Simulation summary

Compound, Symmetry, System, Theory, Remark, Result, expt.
NbSb, "P2₁3, #198", -, PBEsol, -, formation energy -0.27 eV/atom, -
ZnCu4In, F-43m, -, PET-OMat-S (machine-learned potential), without LO-TO splitting, highest zone-center phonon 322 cm-1, -
Al4Ru2CoCu, Amm2, -, r²SCAN, -, density 7.042 g/cm³; mean distance to the nearest neighbour 2.514 Å; lattice constant a 3.006 Å; lattice constant b 5.831 Å; lattice constant c 11.64 Å; mean distance from the Al site to its 14 nearest neighbours 2.720 Å, -
gamma-Ba₄Ta₂O₉, "P6₃/m, #176", +2.4% uniaxial strain along [1-100], PBEsol, without LO-TO splitting, highest zone-center phonon 783 cm-1, -
UNi5Si3, P4/mmm, -, PBEsol+SOC, doubtful, density of states within about 0.2 eV of the Fermi level 1.680 states/eV per atom; largest spin moment on one atom 0.010 μB, -
TiIrGe, "P6̄m2, #187", -, PBEsol, without LO-TO splitting, highest zone-center phonon 264 cm-1, -
Nb₈Cr, "I4/mmm, #139", -, vdW-DF-C09, -, density of states within about 0.2 eV of the Fermi level 1.356 states/eV per atom, -
carbon dioxide (CO₂), "P4₂/mnm, #136", at 0.5 GPa, SCAN+rVV10, -, electron effective mass 0.73 m_e, -
tantalum(V) oxide (Ta₂O₅), "Pbam, #55", -, r²SCAN0, -, computed smallest direct gap 5.566 eV, "Ta2O5 (Amm2): band gap 4.0 eV (powder, diffuse reflectance)"
Hf₄SnS₇Se₃, "P3m1, #156", +0.8% uniaxial strain along [11-20], rev-vdW-DF2, -, "energy relative to the unstrained cell 0.520 meV/atom; uniaxial stress, positive in tension 0.972 GPa", -
β-lead monoxide, -, +0.8% uniaxial strain along [001], PET-OMAD-S+D3(BJ) (machine-learned potential), -, volume 17.7 Å³/atom, unstrained PbO (Pbcm): volume 19.22 Å³/atom (diffraction)
Heusler Co₂MnGa, -, -, LDA, -, computed band gap 0.00 eV, "band gap 0 eV (L2_1 full Heusler, metallic, no gap)"
Pd5PbAs, P4/mmm, -2.4% biaxial strain in the (001) plane, PBEsol, -, "mean in-plane stress, positive in tension -5.773 GPa", -
Hf₃W, "Immm, #71", on the lattice of Ta3W, r²SCAN, -, density of states within about 0.2 eV of the Fermi level 0.990 states/eV per atom; mean Fermi velocity 4.241 10⁵ m/s; shear modulus (Hill average) 75.02 GPa; Young's modulus (Hill average) 201.0 GPa; Poisson's ratio (Hill average) 0.340; longitudinal speed of sound in a polycrystal 4.250 km/s, -
Cu₂CdSnSeTe₃, "Ama2, #40", -, PBEsol, -, formation energy -0.20 eV/atom, -
Fe₅AlSi₄, "P4/mmm, #123", -, HSE06, doubtful: it includes the strain energy of another functional's geometry, formation energy 0.00 eV/atom, -
ZrTaW2C4, C2/m, at 4.5 GPa, PBEsol, -, volume 10.8 Å³/atom, -
Ba₂CdS₃, "Pnma, #62", -, r²SCAN, -, hole mass (harmonic mean over directions) 0.782 m_e, -
UWN₄, "P4/mmm, #123", +1.5% biaxial strain in the (001) plane, r²SCAN, -, strain normal to the (001) plane -0.707 %, -
SnZnSSe, "P6₃mc, #186", -, SCAN, -, electron effective mass 0.84 m_e, -
Ta2NbW5, Fmmm, -, SOGGA, -, volume 16.2 Å³/atom, -
GaAl₆P₇, "R3m, #160", -, r²SCAN, -, density 2.601 g/cm³; mean distance to the nearest neighbour 2.367 Å; lattice constant a 3.868 Å; lattice constant c 66.31 Å; mean distance from the Ga site to its 4 nearest neighbours 2.368 Å, -
NbSn2S3Se3, R3, at 2 GPa, r²SCAN+rVV10, "doubtful: the average over energy may be far from the value at the Fermi level itself, and can even change the other way", density of states within about 0.2 eV of the Fermi level 0.223 states/eV per atom, -
VHfTaS₆, "R3̄, #148", R-3 order with 0% unlike pairs, rev-vdW-DF2, -, magnetic moment 0.16 μB/atom, -
NbIrCuAl, P42/mmc, -, r²SCAN, -, density of states within about 0.4 eV of the Fermi level 0.483 states/eV per atom; energy relative to the F-43m order 161.1 meV/atom, -
In₃Sb₂As, "I4/mmm, #139", +0.8% uniaxial strain along [110], r²SCAN, -, "density of states within about 0.2 eV of the Fermi level 0.549 states/eV per atom; energy relative to the unstrained cell 0.566 meV/atom; uniaxial stress, positive in tension 0.860 GPa", -
Co6Al2BC, R-3m, -, HLE17, -, density of states within about 0.4 eV of the Fermi level 0.513 states/eV per atom; spin polarisation near the Fermi level -13.77 %; largest spin moment on one atom 0.941 μB, -
In₄Pb, "P3̄m1, #164", -, WC, -, density of states within about 0.2 eV of the Fermi level 0.442 states/eV per atom, -
Sb₄SSe₃Te₂, "R3m, #160", -, r²SCAN+D3(BJ), -, computed band gap 0.47 eV, -
Pt3Ni4Cu, I4/mmm, at 15 GPa, rVV10, -, density of states within about 0.2 eV of the Fermi level 1.543 states/eV per atom; spin polarisation near the Fermi level -45.16 %; largest spin moment on one atom 0.584 μB, -
Pb₄MgS₃Se₂, "I4mm, #107", -, r²SCAN, -, electron effective mass 0.28 m_e, -
LiCr₂IO₆, "R3, #146", -, BEEF-vdW, -, computed band gap 1.48 eV, -